First-principles data

We ran DFT-PBE on WC-type MoP (-1% biaxial strain parallel to (10-10)) (remark: without LO-TO splitting) and found that its highest zone-center phonon is 408 cm⁻¹. As measured, unstrained MoP (P-6m2) has a highest zone-centre phonon of 409 cm⁻¹ (single crystal, Raman at room temperature). We ran rVV10 on B2NP (space group P-6m2, no. 187) (remark: without LO-TO splitting) and found that its highest zone-center phonon is 1328 cm⁻¹.